{"compound": "Mo3VSe7Te", "space_group": "Cm", "system": "As substituting for Se (site 3 of 5), 1 in 28", "method": "DFT-LDA", "remark": "doubtful: it includes the strain energy of another functional's geometry", "substitutional energy [eV]": 1.30}
{"compound": "NaSe", "space_group": "P63/mmc", "system": "(11-20) surface, 7.0 Å film", "method": "HSE", "calculated energy band gap [eV]": 1.63}
{"compound": "Fe2PtNi", "space_group": "R-3m", "method": "HSE", "calculated energy band gap [eV]": 0.00}
{"compound": "NiCdRb2F6", "space_group": "Fm-3m", "system": "Va_Ni^× defect, 40-atom cell", "method": "r²SCAN", "remark": "not the ground state", "net spin magnetic moment per cell [Bohr magnetons]": 4.001, "highest spin moment of any atom [Bohr magnetons]": 1.284}
{"compound": "double perovskite CoCa2TeO6", "measured": "ordered moment 2.37 μB (for Co, at 2.2 K, by neutron diffraction, on a powder)", "method": "optPBE-vdW", "highest spin moment of any atom [Bohr magnetons]": 2.556}
{"compound": "In3RhCa2", "space_group": "P6_3/mmc", "system": "Va_Rh^× defect, 36-atom cell, from the pure elements", "method": "DFT-LDA", "remark": "doubtful: it includes the strain energy of another functional's geometry", "formation energy E_f [eV]": 1.70}
{"compound": "Rb2TiCl4Br2", "space_group": "I4/mmm", "system": "(100) surface, 14.3 Å film", "method": "HSE", "calculated minimum vertical band gap [eV]": 3.174}
{"compound": "LiUN2", "space_group": "I41/amd", "system": "(001) surface, 11.0 Å film", "method": "TASK", "density of states within about 0.2 eV of the Fermi energy [states/eV per atom]": 0.416, "DOS spin polarization near E_F [%]": 100, "highest spin moment of any atom [Bohr magnetons]": 1.216}